First-principles data

| formula | symmetry | system | theory | remark | volume [Å³/atom] | observed |
|---|---|---|---|---|---|---|
| RbAu | Fm-3m | - | SevenNet-0 (machine-learned potential) | - | 47.2 | RbAu (Pm-3m): volume 34.41 Å³/atom (293 K, diffraction) |
| Mg2SnSiAs4 | I-4 | - | CAM-B3LYP | - | 25.4 | - |
| antifluorite Mg2Si | - | - | DFT (LDA) | - | 20.7 | volume 21.22 Å³/atom (diffraction) |
| Ga3 Pt1 Rh2 Sc3 | P-62m | - | DFT-PBEsol | - | 16.6 | - |
| Ga4 Hg1 P4 Te1 | R3m | - | DFT-r2SCAN | - | 22.6 | - |
| Al5 As3 P2 | I-4m2 | - | DFT (LDA) | - | 21.4 | - |
| InGa3Te4I4 | P1 | - | optPBE-vdW | - | 38.8 | - |
| Rh | I4/mmm | - | GFN1-xTB (tight binding) | - | 14.6 | Rh (Fm-3m): volume 13.75 Å³/atom (diffraction) |
| K1 La1 O6 Ti2 | Imm2 | - | r²SCAN+D3(BJ) | - | 11.8 | - |
| Rh2 Ta1 | Cmmm | +1.6% biaxial strain parallel to (001) | DFT-PBEsol | - | 14.9 | - |
| Au2 Ge1 Si1 Zn4 | P-6m2 | - | DFT-r2SCAN | - | 17.0 | - |
| Be1 Te2 Zn1 | Pmn2_1 | - | SevenNet-l3i5+D3(BJ) (machine-learned potential) | - | 24.8 | - |
| Ca1 N2 Zr1 | R-3m | - | DFT-r2SCAN | - | 13.3 | - |
| Be2 Hg1 S2 Te1 | P3m1 | - | PET-MAD-S 1.6 (machine-learned potential) | - | 20.2 | - |
| Mg2Cd3ZnSe6 | C222 | - | DFT (LDA) | - | 26.0 | - |
| Al1 Ba2 O6 Ru1 | Fm-3m | - | DFT-PBEsol | not the ground state | 12.1 | - |
| LaNiPdAs2 | I-4m2 | +1.5% biaxial strain in the (110) plane | DFT-PBEsol | - | 18.2 | - |
| Cs2HgGeSe4 | I-42m | -2.4% uniaxial strain along [110] | r²SCAN+rVV10+SOC | - | 31.6 | - |
| Ni1 Ru2 W1 | P4/mmm | - | PET-OMat-S (machine-learned potential) | - | 13.6 | - |
| Mg2SeI2 | P-3m1 | - | r²SCAN+D4 | - | 28.4 | - |
| F2 O6 P2 Te1 | P-3 | - | SevenNet-0+D3(BJ) (machine-learned potential) | - | 14.7 | - |
| Ba1 Mg1 Te2 | Cmcm | - | DFT-PBEsol | - | 35.5 | - |
| Ge4 Si1 Sn3 | Pm | - | DFT-r2SCAN | - | 26.8 | - |
| Ag1 Ba1 P1 | P6_3/mmc | - | MACE-MPA-0 (machine-learned potential) | - | 26.3 | volume 25.76 Å³/atom (diffraction) |
| F6 Na1 Rb2 Tl1 | R-3 | - | PET-OMAD-S (machine-learned potential) | - | 17.2 | - |
| normal spinel Mg2TiO4 | Fd-3m | - | DFT-r2SCAN | - | 10.5 | - |
| InAl4Sb5 | I-4 | - | DFT-PBEsol | - | 30.1 | - |
| Cu2 Ru1 W1 | I4/mmm | - | DFT (LDA) | - | 12.7 | - |
| V3W5 | Im-3m | - | DFT-r2SCAN | - | 14.9 | - |
| Ir1 Ni1 O6 Sr2 | I4/m | - | DFT-PBEsol | - | 11.8 | - |
| Ti1 Zr1 | I4/mmm | - | DFT-r2SCAN | - | 20.1 | - |
| δ-WN | P-6m2 | +1% biaxial strain parallel to (10-10) | SevenNet-0 (machine-learned potential) | - | 10.5 | unstrained WN (P-6m2): volume 10.23 Å³/atom (diffraction) |